Computed values

With MGGAC, we obtain for the cesium barium manganese bromide Cs2BaMnBr6 in P-3m1 (with the lattice vectors of Cs2SrMnBr6) a net magnetic moment of 0.50 μB/atom.
Calculations on InGa4P2Sb3 in R3m (at 2 GPa) with HSE06 yield a volume of 25.7 Å³/atom.
Calculations on D019 Fe3Ga with r2SCAN yield a volume of 12.2 Å³/atom. Experimentally, Fe3Ga (Pm-3m) has a volume of 12.45 Å³/atom (diffraction).
Calculations on RbCdP in P-6m2 with PET-OMAD-S (machine-learned potential) yield a formation energy of -0.32 eV/atom.
With r2SCAN, we obtain for CuAgZnSiSTe3 in P1 (-0.8% isotropic strain within the (001) plane) an energy relative to the unstrained cell of 0.663 meV/atom and a mean in-plane stress, positive in tension of -0.516 GPa.
With PBEsol, we obtain for Zn3Al intermetallic in Cmmm (remark: doubtful) a density of states within about 0.2 eV of the Fermi level of 0.268 states/eV per atom.
With r2SCAN, we obtain for Sr2Zn intermetallic in I4/mmm a calculated band gap of 0.00 eV.
With PBE0, we obtain for HgGaAlTe2SSe in P1 a calculated band gap of 2.28 eV.
Calculations on the beryllium mercury sulfide BeHgS2 in P-4m2 (-1.5% uniaxial deformation along [001]) with r2SCAN yield a volume of 19.5 Å³/atom.
With optB86b-vdW, we obtain for SnBi2Se2Te2 in R3m (-0.8% isotropic strain within the (0001) plane) a volume of 31.0 Å³/atom.
Calculations on Pd7Ga intermetallic in Fm-3m with HSE06 yield a density of states within about 0.2 eV of the Fermi level of 0.942 states/eV per atom.
With HSE06, we obtain for ordered Mg0.2Cd0.8Te in I-4m2 (-2% isotropic strain within the (001) plane) a strain normal to the (001) plane of 2.563 %.
With HISS, we obtain for Y2ZnIn in P4/mmm (+2.4% uniaxial strain along [001], other dimensions held) a lowest optical phonon at the zone centre (negative if imaginary) of 102.0 cm⁻¹.
With MACE-MPA-0 (machine-learned potential), we obtain for ordered Mg0.25Cd0.5Zn0.25Te in R3m a bulk modulus of 36 GPa.
With TM, we obtain for ordered Nb2Mo0.5W0.5CN2 in Cm a formation energy of -0.76 eV/atom.
Calculations on Ta2CoAl3 in R-3m (+1% uniaxial strain along [11-20]) with PBEsol (remark: without LO-TO splitting) yield a highest zone-center phonon frequency of 544 cm-1.
Calculations on B27 titanium monosilicide (+1.12% [100]/[010] shear strain) with r2SCAN yield a mean distance to the nearest neighbour of 2.474 Å, a shortest distance from Si to its first shell of neighbours of 2.387 Å and a longest distance from Si to its first shell of neighbours of 2.753 Å.
Calculations on the gold copper indium telluride AuCuIn2Te4 in I-42m with PBEsol yield a formation energy of -0.19 eV/atom.
With r2SCAN, we obtain for C54 TiSi2 in Fddd (-3.6% biaxial strain in the (001) plane, other dimensions held) (remark: without LO-TO splitting) a highest zone-center phonon frequency of 467 cm-1.
Calculations on InAlN2 in P3m1 with ωB97X yield a volume of 12.8 Å³/atom.
Calculations on WVGeSi3 in Amm2 with PET-MAD-S 1.6 (machine-learned potential) yield a bulk modulus of 183 GPa.
With PBEsol, we obtain for IrPtSn4 in P4/mmm (-0.8% biaxial strain in the (001) plane) a lowest optical phonon at the zone centre (negative if imaginary) of 87.55 cm⁻¹.
With SCAN, we obtain for the tin silicide SnSi5 in P3m1 (+1.5% isotropic strain within the (0001) plane) a calculated band gap of 0.38 eV.
With r2SCAN, we obtain for WV2 in Fd-3m a bulk modulus of 250 GPa.
With HSE06, we obtain for the indium gallium oxide InGaO3 in R32 a calculated band gap of 3.37 eV. Measurements on InGaO3 (β-Ga2O3 type, C2/m) find a band gap of 3.3 eV (approximate).
With HSE06+BSE, we obtain for Zn4SiGeO8 in F-43m a refractive index at 589 nm with excitons of 1.934.
Calculations on ordered ZrTe2Se0.5S0.5 in Pm with rVV10 yield a bulk modulus of 38 GPa.
Calculations on ordered Mg0.25Zn0.75Se0.5Te0.5 in Amm2 with LDA yield a hole mass (harmonic mean over directions) of 0.224 m_e.
Calculations on BaMgGaSn2 intermetallic in I-4m2 with PBEsol yield a resistivity times mean free path, ρλ (in the basal plane) of 28.63 10⁻¹⁶ Ω m², a resistivity times mean free path, ρλ (along c) of 12.32 10⁻¹⁶ Ω m², a Poisson's ratio (Hill average) of 0.384, a longitudinal speed of sound in a polycrystal of 3.135 km/s, a transverse speed of sound in a polycrystal of 1.361 km/s and an elastic Debye temperature of 151.2 K.
Calculations on SnZnS2 in P3m1 with HSE06 yield a volume of 23.3 Å³/atom.
Calculations on Sc2PtPd intermetallic in Fm-3m with PBEsol yield a phonon-limited resistivity at 300 K of 16.0 μΩ cm.
Calculations on ordered Sn0.5Ge0.5 in P-3m1 (under an applied pressure of 1 GPa) with PBEsol yield a resistivity times mean free path, ρλ (in the basal plane) of 32.33 10⁻¹⁶ Ω m² and a resistivity times mean free path, ρλ (along c) of 61.48 10⁻¹⁶ Ω m².